DFT-LDA predicts that Mg<sub>2</sub>HgIn<sub>2</sub>Ga [Pm] has a formation energy of -0.2 eV/atom.
DFT (PBEsol) predicts that In<sub>5</sub>Ga<sub>3</sub>P<sub>3</sub>Sb<sub>5</sub> [Pm] (+2.4% biaxial strain in the (100) plane) has a volume of 29 Å³/atom.
r2SCAN meta-GGA gives RuFe<sub>2</sub>Pd [P4/mmm] (remark: doubtful) a magnetic moment of 0.0 μB/atom.
DFT (PBE) predicts that CuCoOSe [R3m] (remark: doubtful) has a mean distance from the Cu site to its first shell of neighbours of 1.842 Å.
DFT (PBE) gives YSc<sub>2</sub>N<sub>3</sub> [P-3m1] (-2.4% biaxial strain in the (0001) plane) an energy relative to the unstrained cell of 20.33 meV/atom and a mean in-plane stress, positive in tension of -10.99 GPa.
PET-MAD-S 1.6 (machine-learned potential) gives Nb3Ir [Pm-3n] a formation energy of -0.5 eV/atom.
r2SCAN meta-GGA predicts that PdNi [Fd-3m] has a magnetic moment of 0.6 μB/atom.
DFT (PBEsol) gives a two-dimensional structure of CuGaBr<sub>4</sub> (+2% biaxial strain in its plane) a calculated smallest direct gap of 0.551 eV.
SevenNet-0 (machine-learned potential) gives CaCdS2O8 [Amm2] (+1.2% uniaxial strain along [100]) an energy relative to the unstrained cell of 0.624 meV/atom and a uniaxial stress, positive in tension of 1.253 GPa.
DFT (PBE) predicts that Ti<sub>2</sub>ZrMoSi<sub>4</sub> [Pm] (+2.4% uniaxial strain along [100]) has a longest distance from Si to its first shell of neighbours of 2.868 Å and a mean transverse strain of -0.598 %.
PET-MAD-S 1.6 (machine-learned potential) gives rock-salt AlAs [Fm-3m] a volume of 18 Å³/atom. Experimentally, AlAs (F-43m) has a volume of 22.67 Å³/atom (diffraction).
DFT (PBE) predicts that WMoO<sub>6</sub> [P2<sub>1</sub>] (+3% uniaxial strain along [010]) has a volume of 15 Å³/atom.
DFT (PBE) gives HfCoNiSi2 [I-4m2] (-1.5% uniaxial strain along [001]) a lattice constant a of 3.756 Å, a lattice constant c of 9.551 Å, a density of 8.683 g/cm³, a mean distance to the nearest neighbour of 2.379 Å, a shortest distance from Co to its first shell of neighbours of 2.250 Å and a longest distance from Co to its first shell of neighbours of 2.250 Å.
SevenNet-0 (machine-learned potential) gives TiO<sub>2</sub>-II (-2% uniaxial strain along [010]) a volume of 10 Å³/atom. Experimentally, unstrained TiO2 (P42/mnm) has a volume of 10.39 Å³/atom (diffraction).
PBE+U gives CaCoP<sub>2</sub>O<sub>7</sub> [P-1] a volume of 12 Å³/atom. When CaCoP2O7 (P-1) is measured, the volume is 11.65 Å³/atom (diffraction).
HSE06@PBE gives LiBiO<sub>3</sub> [R3c] (on the lattice of LiNbO3) a calculated smallest direct gap of 2.284 eV. In the lab, unstrained LiBiO3 (Pccn) shows an optical gap of 1.8 eV (diffuse reflectance).
HSE06@PBE predicts that KBiO<sub>2</sub> [R-3m] (at 5 GPa) has a calculated band gap of 1.9 eV.
PET-OMat-S (machine-learned potential) predicts that CrB-type CaSi (remark: without LO-TO splitting) has a highest zone-center phonon of 377 cm-1. In experiments on CaSi (Cmcm), the highest zone-centre phonon is 355.9 cm⁻¹ (film, micro-Raman at room temperature).
DFT (PBEsol) predicts that PdNiGeSi [P4mm] (-1.6% biaxial strain in the (100) plane) has a volume of 13 Å³/atom.
HSE06@PBE gives In<sub>6</sub>AlGaS<sub>8</sub> [Amm2] (-2.4% biaxial strain in the (010) plane) a calculated band gap of 1.1 eV.
DFT (PBEsol) predicts that ScInO<sub>3</sub> [R-3] has an energy relative to the R3c order of -11.68 meV/atom.
DFT (PBE) gives SnSi<sub>2</sub> [Imma] (+3% shear strain between [100] and [001]) a mean distance to the nearest neighbour of 2.452 Å, a shortest distance from Sn to its first shell of neighbours of 2.618 Å and a longest distance from Sn to its first shell of neighbours of 2.809 Å.
SevenNet-0 (machine-learned potential) gives CaMn4O8 [R-3m] (+1% biaxial strain in the (0001) plane) an energy relative to the unstrained cell of 1.933 meV/atom and a mean in-plane stress, positive in tension of 2.276 GPa.
r2SCAN meta-GGA gives Ge2Bi2Te5 [Cm] a shortest distance from Bi to its first shell of neighbours of 2.930 Å and a longest distance from Bi to its first shell of neighbours of 3.431 Å.